Calculated properties

B3LYP predicts that MgPbHg₂Te₄ (I4̄2m) has a mean atomic volume of 40.1 Å³ per atom.

r2SCAN-L predicts that CaLu₂O₄ (Fd3̄m) has a mean atomic volume of 15.1 Å³ per atom. In experiments on CaLu2O4 (Pnma), the volume is 13.29 Å³/atom (diffraction).

r2SCAN meta-GGA predicts that WNbPt₂ (Cmmm) has an electronic density of states near the Fermi level (within about 0.2 eV) of 0.719 states/eV per atom, an average Fermi velocity of 4.217 10⁵ m/s, an arithmetic mean of the Voigt and Reuss shear moduli of 137.0 GPa, a Hill Young's modulus EH of 354.1 GPa, a polycrystalline Poisson's ratio ν (Hill average) of 0.292 and a polycrystalline longitudinal elastic wave velocity vl of 5.147 km/s.

SCAN gives WNb (Cmmm) an electronic density of states near the Fermi level (within about 0.2 eV) of 0.622 states/eV per atom and an average Fermi velocity of 7.556 10⁵ m/s.

TM gives Ba₄NiBiO₈ (Cmmm) an electronic density of states near the Fermi level (within about 0.4 eV) of 0.153 states/eV per atom.

DFT (PBEsol) gives FePt (Pm-3m) (remark: not the ground state) an electronic density of states near the Fermi level (within about 0.2 eV) of 1.397 states/eV per atom, an average Fermi velocity of 3.157 10⁵ m/s, a DOS spin polarization near EF of -81.83 %, a max. atomic spin moment ms of 2.969 Bohr magnetons and an energy relative to the P4/mmm phase of 195.7 meV atom⁻¹. In experiments on FePt (CuAuI type, P4/mmm), the ordered moment is 2.8 μB (for Fe, 300 K, ordered, moment parallel to c, neutron diffraction).

DFT (PBEsol) predicts that MoRh₆Sn (P4/mmm) (+2% (001) biaxial strain) has an electronic density of states near the Fermi level (within about 0.2 eV) of 0.687 states/eV per atom, an energy relative to the unstrained structure of 13.78 meV atom⁻¹ and an average of the two in-plane principal stresses (tension taken as positive) of 7.347 GPa.

DFT (PBEsol) gives Fe₃Ni₅ (R3̄m) (ε_biax = +1.6% in the (0001) plane, all other strains zero) an average nearest-neighbor distance of 2.478 Å, a shortest Ni–neighbor distance in the first coordination shell of 2.474 Å and a largest Ni–ligand distance in the first coordination shell of 2.507 Å.